alpha-hafnium; r2SCAN+D3; elastic constant C33: 208 GPa; elastic constant C44: 61.5 GPa; elastic constant C66: 61.3 GPa; vs lab value: C33 197 GPa (experimental value quoted from Landolt-Börnstein), C44 57.9 GPa (hcp, single crystal, 173 K, contains 4.1 mass% Zr), C66 57.2 GPa (hcp, single crystal, 73 K, contains 4.1 mass% Zr)
BN (boron nitride) in F-43m, #216; PBE+D3; TO phonon at Γ: 1046 cm⁻¹; vs lab value: zone-centre TO phonon 1055 cm⁻¹ (cubic, polycrystal, Raman scattering)
GaPd2 in Pnma, #62; PET-OMat (a learned potential that was trained on PBE), at its own relaxed structure and not DFT's; volume: 15.0 Å³/atom; vs lab value: volume 14.43 Å³/atom (295 K, diffraction)
Ba3NiTa2O9 (barium nickel tantalate) in P-3m1, #164; BLYP; electronic permittivity: 5.23
ordered Ba0.5Sr0.5TiO3 in Fm-3m, #225; r2SCANh; volume: 12.2 Å³/atom
orthorhombic barium bromide in Pnma, #62; BLYP; volume: 38.6 Å³/atom; vs lab value: volume 33.90 Å³/atom (diffraction)
NaCl-type strontium selenide, based on the r²SCAN-rVV10 crystal structure; r2SCAN+rVV10 with independent particles and G0W0's gap, where absorption reaches 1 per μm (remark: by direct transitions alone, 0.64 eV above the indirect gap); theoretical optical gap: 4.65 eV; vs lab value: band gap 3.81 eV (NaCl type, single crystal, 2 K, indirect, X conduction band to Γ valence band)
RbTiO(AsO4) in Pna21; PBE0; theoretical least direct gap: 5.79 eV